DFT results

crystal & symmetry & system & functional & remark & result & measured \\
\hline
ordered Sc0.25Al0.75N & Pmm2 & on the lattice of GaAl3N4 & DFT-PBE & - & minimum optical phonon frequency ω_min at the Γ point (imaginary modes negative) 173.5 cm^-1 & - \\
zirconium molybdenum phosphide (ZrMoP2) & Imm2 & +0.5% uniaxial strain along [001] & PET-OMAD-S (machine-learned potential) & - & strain energy 0.226 meV/atom; σ_uniaxial (tensile > 0) 0.886 GPa & - \\
cubic SrSnO3 & Pm-3m & - & DFT-PBEsol & - & Voigt–Reuss–Hill shear modulus 102.4 GPa; Young's modulus (Voigt–Reuss–Hill average) 253.1 GPa; elastic tensor component C11 323.2 GPa; elastic tensor component C12 77.72 GPa; elastic tensor component C44 90.73 GPa & - \\
gallium aluminum nitride (Ga5AlN6) & Cm & +4.5% biaxial strain in the (100) plane & GFN1-xTB (tight binding) & - & atomic volume 13.7 Å³/atom & - \\
MoRu intermetallic & P4/mmm & - & DFT-PBEsol & - & atomic volume 14.3 Å³/atom & - \\
C3Si & P3m1 & - & DFT-PBE & doubtful: it includes the strain energy of another functional's geometry & formation energy 0.44 eV per atom & - \\
lanthanum chromium germanide (LaCrGe3) & P63/mmc & no spin & PW91 & - & electronic density of states near the Fermi level (within about 0.2 eV) 0.725 states/eV per atom & - \\
hafnium titanium vanadium oxide (HfTi2VO8) & Pmmm & - & revTPSS & doubtful & electronic density of states near the Fermi level (within about 0.4 eV) 0.174 states/eV per atom; electron spin polarization in an energy window around EF 93.68 % & - \\
MnCd2OF4 & Cmcm & - & PBE+U & - & largest single-site spin moment (m_max) 4.670 μB & - \\
karrooite (Ti2MgO5) & Cmcm & -1% biaxial strain in the (001) plane & GFN1-xTB (tight binding) & - & atomic volume 9.8 Å³/atom & unstrained Ti2MgO5 (Cmcm): volume 11.37 Å³/atom (diffraction) \\
HfSSe & P-3m1 & at 8 GPa & PBE+D3(BJ) & - & unit cell dimension a 3.528 angstrom; c-axis length 11.05 angstrom; volumetric mass density 8.074 g/cm^3; mean nearest-neighbour (NN) spacing 2.561 angstrom; shortest S–neighbor distance in the first coordination shell 2.510 angstrom; largest S–ligand distance in the first coordination shell 2.510 angstrom & HfSSe (CdI2 type, P-3m1) at ambient pressure: a = 3.682 Å \\
nevskite (BiSe) & P-3m1 & -1.6% biaxial strain in the (0001) plane & PBE+D3(BJ) & - & unit cell dimension a 4.153 angstrom; c-axis length 23.00 angstrom; volumetric mass density 8.353 g/cm^3; mean nearest-neighbour (NN) spacing 2.920 angstrom; shortest Bi–neighbor distance in the first coordination shell 2.856 angstrom; largest Bi–ligand distance in the first coordination shell 3.406 angstrom & unstrained BiSe (P-3m1): a = 5.99 Å (298 K); unstrained BiSe (nevskite, P-3m1): density 8.31 g/cm³ (from X-ray cell) \\